Computed values

At the r2SCANh level, rock-salt MgS (Fm-3m) shows a net magnetization of 0.00 Bohr magnetons per atom. According to DFT-r2SCAN, Al8PdSc2 (P4/mmm, tetragonal) has a net magnetization of 0.00 Bohr magnetons per atom. At the r2SCAN+rVV10 level, U3NbC4 (P2/c) shows a net magnetization of 0.00 Bohr magnetons per atom. At the HSEsol level, CsAuGeSe3 (C2/m) shows a net magnetization of 0.00 Bohr magnetons per atom. According to PBE0, PbLiKF6 (P-31c, trigonal) has a net magnetization of 0.00 Bohr magnetons per atom. At the r2SCAN+U level, pyrochlore Mn2Y2O7 shows a net magnetization of 0.55 Bohr magnetons per atom. Experimentally, it has a saturation moment per atom of 0.4818 μB (powder, 5 K, magnetization versus field). At the r2SCAN+rVV10 level, Pb4(CO3)Cl6·H2O (P21/m, monoclinic) shows a net magnetization of 0.00 Bohr magnetons per atom. At the r2SCAN0 level, ScSr26O27 (Fm-3m, cubic) shows a net magnetization of 0.00 Bohr magnetons per atom. According to DFT-PBEsol, Nb2AgTe4 (C2/m, monoclinic) has a net magnetization of 0.00 Bohr magnetons per atom. At the DFT-r2SCAN level, SnMgRb2Te4 (I-42m, tetragonal) shows a net magnetization of 0.00 Bohr magnetons per atom. At the DFT-r2SCAN level, Li2Sn2Se3 (C2/m) shows a net magnetization of 0.00 Bohr magnetons per atom. At the DFT-r2SCAN level, HfK2F6 (Fm-3m, cubic) shows a net magnetization of 0.00 Bohr magnetons per atom.